First-principles data

[PET-OMat-S (machine-learned potential)] NiBiO4 in I41md, (100) surface, 10.0 Å film: surface formation energy = 0.5 J m⁻²
[PBEsol+SOC] Mg5Ni in P-62m: density of states within about 0.4 eV of the Fermi energy = 0.441 states/eV per atom
[PET-MAD-S 1.6 (machine-learned potential)] RuIr3Si2 in Pmc21: bulk modulus B0 = 253 GPa
[PET-OMat-S (machine-learned potential)] Cu8Ni4InSn3 in I4mm: volume = 14 Å3/atom
[PBEsol] ordered Mg0.25Cd0.75S0.5Se0.5 in R3m: elastic constant C13 = 38.65 GPa, elastic constant C33 = 87.56 GPa, elastic constant C44 = 14.00 GPa, Poisson's ratio (Voigt–Reuss–Hill average) = 0.364, vL (polycrystal) = 4.043 km/s, isotropic aggregate VS = 1.868 km/s
[r²SCAN] MgCo in Fd-3m: a-axis length = 11.35 Å [expt.: a = 11.434 Å (diffraction)]
[r²SCAN] Sr3Zn6Ga3PbGe2 in Fmm2: mean nearest-neighbour (NN) distance of lead for a coordination number of 5 = 2.807 Å
[LDA] beta-As2Te3 in R-3m, tellurium-site palladium (3-fold site), on 1 of 21 sublattice sites (remark: doubtful: it includes the strain energy of another functional's geometry): substitution energy E_sub = 0.4 eV
[r²SCAN] IrF4 (100) in Fdd2, d_slab = 11.7 Å: magnetization M = 0.4 μ_B/atom
[HSE06] MoTe2 in P-6m2: calculated maximum bandgap in the neighbourhood of the Fermi energy = 1.328 eV, calculated ε(lowest unoccupied) − ε(highest occupied) = 1.328 eV [expt.: MoTe2 (2H): band gap 1.0 eV (indirect)]
[vdW-DF2] ScPtGa in P-6m2, scandium-site magnesium, on 1 of 12 sublattice sites (remark: doubtful: it includes the strain energy of another functional's geometry): substitution energy E_sub = 1.0 eV
[HSE06] Pd6NiIn5 (001) in Immm, d_slab = 6.5 Å (remark: doubtful): workfunction = 4.2 eV
[r²SCAN] Zr6NO in P-31c, oxygen-site fluorine, on 1 of 4 sublattice sites: a-axis length = 5.672 Å, cell length c = 10.47 Å, mean distance between the dopant and its 6 nearest neighbours = 2.366 Å, volume change per atom = 0.509 %
[M06-SX] A15 Cr3Si: density of states within about 0.4 eV of the Fermi energy = 0.415 states/eV per atom
[SOGGA] CaPdAu in C2/m, gold-site copper, on 1 of 12 sublattice sites: density of states within about 0.4 eV of the Fermi energy = 0.365 states/eV per atom
[r²SCAN] Y8BiTe4Se3 in R-3m, neutral antisite tellurium on the selenium sublattice, 32-atom cell, chemical potentials of the pure elements: formation energy E_f = 1.0 eV
[r²SCAN] Ba3ScFe2O9 in P-3m1, neutral Ba vacancy (site 1 of 2), 30-atom cell: density of states within about 0.4 eV of the Fermi energy = 0.239 states/eV per atom, spin polarization near the Fermi level = 2.34 %, total spin magnetic moment of the cell = 13.66 Bohr magnetons, largest atomic spin magnetic moment = 2.688 Bohr magnetons
[r²SCAN] YScPd2 (110) in P4/mmm, d_slab = 4.7 Å: workfunction = 3.2 eV
[HSE12] Nb3WC4 (11-20) in R-3m, d_slab = 6.3 Å (remark: doubtful: it includes the strain energy of another functional's geometry): surface formation energy = 3.1 J m⁻²
[PBEsol] Ta3TiC2Sn2 (11-20) in P3m1, d_slab = 4.8 Å: workfunction = 4.1 eV
[r²SCAN] Ag3ZnIn8 (111) in Pm-3m, d_slab = 3.8 Å: workfunction = 4.1 eV
[PBEsol] MoPt2Ag in P4/mmm, neutral antisite platinum on the molybdenum sublattice, 32-atom host supercell: density of states within about 0.4 eV of the Fermi energy = 0.583 states/eV per atom
[HISS] Ti7WSn2C4P2 in Cm, near configuration (remark: doubtful: it includes the strain energy of another functional's geometry): pair binding energy (negative = bound) = -0.070 eV
[SevenNet-0 (machine-learned potential)] HoIn3 in Pm-3m: volume = 25 Å3/atom [expt.: volume 23.91 Å³/atom (diffraction)]